Computed values

r2SCAN meta-GGA run on intermetallic Sr2MgAlIn2 [Cm, No. 8], uniaxial [010] strain of +0.75% finished: cell volume per atom = 29.0 Å³ per atom
DFT (PBEsol) run on silver lead oxide Ag2PbO2 [C2/c, No. 15], ε_biax = +2.4% in the (010) plane finished: cell volume per atom = 17.2 Å³ per atom [measured: unstrained Ag2PbO2 (C2/c): volume = 17.34 Å³/atom (diffraction)]
r2SCAN+rVV10 run on STe5W3 [Cm, No. 8] finished: cell volume per atom = 24.8 Å³ per atom
MACE-MPA-0 (machine-learned potential) run on cesium indium phosphide Cs3InP2 [Ibam, No. 72] finished: cell volume per atom = 38.9 Å³ per atom [measured: Cs3InP2 (P-1): volume = 38.09 Å³/atom (diffraction)]
r2SCAN meta-GGA run on intermetallic Hf2ZrTa3Mn6 [Cmmm, No. 65] finished: cell volume per atom = 14.9 Å³ per atom
BEEF-vdW run on intermetallic AlCu [Cmmm, No. 65] finished: cell volume per atom = 15.6 Å³ per atom [measured: AlCu (C2/m): volume = 14.03 Å³/atom (diffraction)]
r2SCAN+SOC run on intermetallic W6PtGa [Pm-3, No. 200] finished: cell volume per atom = 15.5 Å³ per atom
r2SCAN meta-GGA run on Au2CaGeS4 [I222, No. 23] finished: cell volume per atom = 24.1 Å³ per atom
AM05 run on CuInO3SSr2 [P4/nmm, No. 129] finished: cell volume per atom = 16.1 Å³ per atom
r2SCAN-L run on GaAlN2 [R-3m] finished: cell volume per atom = 8.9 Å³ per atom
LAK run on ordered Ga0.5Al0.5As0.5Sb0.5 [Pmm2, No. 25], ε_biax = -1% in the (001) plane finished: cell volume per atom = 26.8 Å³ per atom
HSE12 run on lanthanum palladium aluminum germanide LaPdAl4Ge2 [R-3m, No. 166] finished: cell volume per atom = 20.4 Å³ per atom